Calculations on In3AlSb2Te6 (C2/m) with PBEsol+D3(BJ) (remark: doubtful: it includes the strain energy of another functional's geometry) yield an E_f of -0.17 eV/atom.
Calculations on Fe3Ge (Fm-3m) (+1% biaxial strain in the (110) plane) with MACE-MPA-0 (machine-learned potential) yield a cell volume per atom of 12.1 Å³/atom. In the lab, unstrained Fe3Ge (P63/mmc) shows a volume of 12.21 Å³/atom (diffraction).
Calculations on Mg2HgZn3Te6 (P3m1) with SevenNet-l3i5 (machine-learned potential) yield a C44 of 13.09 GPa, a Hill-averaged Poisson ratio of 0.321, a longitudinal sound velocity vl (polycrystalline) of 3.333 km/s, an aggregate shear-wave velocity VS of 1.712 km/s and a θD from the mean sound velocity of 179.0 K.
With r2SCAN+rVV10, we obtain for VTaCSe2 (P3m1) a cell volume per atom of 16.1 Å³/atom.
Calculations on Zr2TiGeO8 (C222) with r2SCAN meta-GGA yield a cell volume per atom of 12.6 Å³/atom.
Calculations on CoPdNi4 (P3m1) (+1.2% axial strain in the [11-20] direction) with EAM (force field) yield a strain-induced change in total energy of 0.892 meV per atom and a σ_uniaxial (tensile > 0) of 1.972 GPa.
With r2SCAN meta-GGA, we obtain for Cu2ZnCl4 (P-42m) a me* of 0.36 m₀.
Calculations on AlPO4 (I-4) with MACE-MPA-0 (machine-learned potential) yield a cell volume per atom of 16.4 Å³/atom. Experiment gives AlPO4 (I-4) a volume of 12.94 Å³/atom (diffraction).